Calculations on AuAg₂Y₂ [I4/mmm] with PBEsol, Reuss's bound at 300 K yield a PBEsol Reuss bulk modulus K_R at 300 K of 86.9 GPa.
Calculations on SnTl₄S₃ [I4cm] with r²SCAN+rVV10 yield a volume per atom of 27 Å3/atom. As measured, SnTl4S3 (P4/ncc) has a volume of 27.26 Å³/atom (diffraction).
Calculations on K₇Cs₂O₃I₃ [P4/mmm] with r2SCAN yield a heat of formation of -1.4 eV atom⁻¹.
Calculations on ZnCuSr [Pnma] with r²SCAN, for the best-conducting or the mean polarisation yield an energy of the lowest-lying plasmon mode for the most conducting or the mean polarization of 7.34 eV.
With r²SCAN+rVV10, we obtain for SnRe₃As₆ [R3̄m] a volume per atom of 17 Å3/atom.
With r²SCAN+rVV10, we obtain for Cs₂Ge₂Se₅ [C2/c] a calculated Kane energy E_P of the lowest direct interband transition of 0.00 eV.
With optB86b-vdW, we obtain for BN [P63mc] a heat of formation of -1.3 eV atom⁻¹. When BN (phase not stated) is measured, the formation enthalpy is -252.3 kJ/mol (298 K).
With r2SCAN, we obtain for SrGa2As2 [P63/mmc] an ω_max(Γ) without LO-TO splitting of 275 cm⁻¹.